First-principles data

At the HSE06 level, tetragonal In2Al2PAs3 [#115] shows a ΔHf of -0.48 eV per atom.
According to r²SCAN, monoclinic SrNa2SiS3Se [#8] has a minimum optical phonon frequency ω_min at the Γ point (imaginary modes negative) of 69.85 cm-1, an average ε∞ of 4.284 and a static refractive index n(0) averaged over directions of 2.070.
According to HSE06, tetragonal AlHfZn [#107] has a DOS near EF (about ±0.2 eV) of 0.458 states/eV per atom, a Fermi-surface average of vF of 5.833 10⁵ m/s, a Voigt–Reuss–Hill shear modulus of 46.82 GPa, a VRH-averaged elastic modulus E of 121.1 GPa, a stiffness matrix element C11 of 172.2 GPa and a stiffness matrix element C12 of 65.16 GPa.
At the PBEsol level, rhombohedral Sr2Cu3Ge [#166] shows a DOS near EF (about ±0.2 eV) of 0.461 states/eV per atom, a Voigt–Reuss–Hill shear modulus of 27.92 GPa, a VRH-averaged elastic modulus E of 72.84 GPa, a stiffness matrix element C11 of 106.9 GPa, a stiffness matrix element C12 of 39.78 GPa and a stiffness matrix element C13 of 42.99 GPa.
At the mBEEF level, alpha-gallia [#167] (+4.5% [1-100] uniaxial strain) shows a cell volume per atom of 9.9 Å³ per atom. Measurements on unstrained Ga2O3 (C2/m) find a volume of 10.44 Å³/atom (273 K, diffraction).
At the MS2 level, tetragonal PbZnSe2 [#122] shows a conduction-band effective mass of 0.34 m₀.
At the PBEsol level, tetragonal Fr2AgBiBr5Cl [#107] shows a cell volume per atom of 34.5 Å³ per atom.
According to r²SCAN, SrPt2Hg3 [P6/mmm] (on the lattice of SrPt2Zn3) has a minimum optical phonon frequency ω_min at the Γ point (imaginary modes negative) of -53.69 cm-1.
According to revM06, trigonal In5GaP5As [#156] has a computed Eg^dir of 2.373 eV.
According to r²SCAN, monoclinic lutetium oxide fluoride [#14] has a mean bond length at the Lu site for 7-fold coordination of 2.248 Å.
According to PBEsol, tetragonal Mg2CdN2 [#139] (with the lattice vectors of Mg2ZnN2) has a DOS near EF (about ±0.2 eV) of 0.180 states/eV per atom.
At the AM05 level, hexagonal CeCuGe [#194] (-0.8% (0001) biaxial strain) shows a magnetization M of 0.31 Bohr magnetons per atom. Experimentally, unstrained CeCuGe (P63/mmc) has a saturation moment per atom of 0.4 μB (powder, 4.2 K, magnetization to 35 T extrapolated to zero field).
At the SevenNet-l3i5 (machine-learned potential) level, vacancy-ordered double perovskite K2RuBr6 shows an isotropic aggregate VP of 2.154 km/s, a transverse acoustic velocity vT in polycrystalline form of 1.067 km/s and a θD^el of 111.7 K.
According to MEAM (force field), L12-ordered Ni3Co (+2.4% (001) biaxial strain) has a minimum optical phonon frequency ω_min at the Γ point (imaginary modes negative) of 196.1 cm-1.
According to PET-MAD-S 1.6 (machine-learned potential), orthorhombic W2AuPd3 [#25] (remark: without LO-TO splitting) has a highest optical phonon frequency at Γ of 216 cm-1.
According to PBEsol, trigonal Al6N5P [#157] (+1.2% (0001) biaxial strain) has an energy difference ΔE with respect to the unstrained lattice of 3.786 meV atom⁻¹ and a half-trace of the in-plane stress tensor (compression negative) of 4.330 GPa.
According to MS2, cubic TiAuGa [#216] has a cell volume per atom of 18.3 Å³ per atom.
At the LDA level, rhombohedral iron monosilicide [#166] shows a DOS near EF (about ±0.4 eV) of 0.506 states/eV per atom.
According to optB88-vdW+U, GdPd2In [Fm-3m] (-1% biaxial strain in the (001) plane) has a DOS near EF (about ±0.2 eV) of 0.570 states/eV per atom, a Fermi-surface average of vF of 6.302 10⁵ m/s, a spin polarisation in the vicinity of the Fermi level of 3.32 %, a largest atomic spin magnetic moment of 6.913 μB, an energy difference ΔE with respect to the unstrained lattice of 1.244 meV atom⁻¹ and a half-trace of the in-plane stress tensor (compression negative) of -0.958 GPa.
According to PBEsol, monoclinic CsHF [#12] (uniaxial ε_[100] = +1.5%, ε⊥ = 0) has a computed Eg^dir of 5.662 eV.
At the N12 level, trigonal Y2ZrRh3 [#164] shows a DOS near EF (about ±0.2 eV) of 0.664 states/eV per atom.
At the rVV10+SOC level, MgAuCuGa [F-43m] shows a minimum optical phonon frequency ω_min at the Γ point (imaginary modes negative) of 78.43 cm-1.
According to MACE-MPA-0 (machine-learned potential), Pd2NiGe4 [R-3m] has a Voigt–Reuss–Hill shear modulus of 31.78 GPa, a VRH-averaged elastic modulus E of 86.63 GPa, a stiffness matrix element C11 of 127.4 GPa, a stiffness matrix element C12 of 88.36 GPa, a stiffness matrix element C13 of 84.52 GPa and a stiffness matrix element C33 of 191.2 GPa.
At the HSE06 level, Hf2WTiSi4 [Pmm2] (on the lattice of Nb2WTiSi4) shows a computed band-gap energy of 0.00 eV.
According to HSE06, tetragonal AlZr2Ti [#123] (with the lattice vectors of MgZr2Ti) has a DOS near EF (about ±0.2 eV) of 0.638 states/eV per atom and a Fermi-surface average of vF of 3.836 10⁵ m/s.
According to MACE-MPA-0 (machine-learned potential), HfZrGa [P4/nmm] has a minimum optical phonon frequency ω_min at the Γ point (imaginary modes negative) of 51.52 cm-1.
According to LDA+U, monoclinic ScSbTi4O11 [#8] has a computed band-gap energy of 2.05 eV.
At the LDA level, trigonal NaPbTlBr6 [#149] shows a directional harmonic mean hole mass ⟨1/mh*⟩⁻¹ of 1.911 m₀.
According to HSE06, rhombohedral TlCu2InCl6 [#148] (at 1 GPa) has a minimum optical phonon frequency ω_min at the Γ point (imaginary modes negative) of 37.88 cm-1.
According to r²SCAN, trigonal BaSrAl2Ga2O8 [#147] (+1% (0001) biaxial strain) has a computed band-gap energy of 4.26 eV.
At the PBEsol level, MgCd2ZnTe4 [Amm2] shows a ΔHf of -0.49 eV per atom.
At the r²SCAN level, tetragonal HgZn4Te5 [#119] shows a conduction-band effective mass of 0.09 m₀.